Experiment gives HfC (Fm-3m) a C44 of 180 GPa. According to vdW-DF-cx, rock-salt HfC (Fm-3m) has a stiffness matrix element C33 of 549 GPa, a stiffness matrix element C44 of 171 GPa and a stiffness matrix element C66 of 171 GPa.
When GaAs (F-43m) is measured, the C44 is 59.107 GPa (single crystal, 298 K). At the LAK level, zinc-blende gallium arsenide (F-43m, cubic) shows a stiffness matrix element C33 of 114 GPa, a stiffness matrix element C44 of 62.7 GPa and a stiffness matrix element C66 of 62.7 GPa.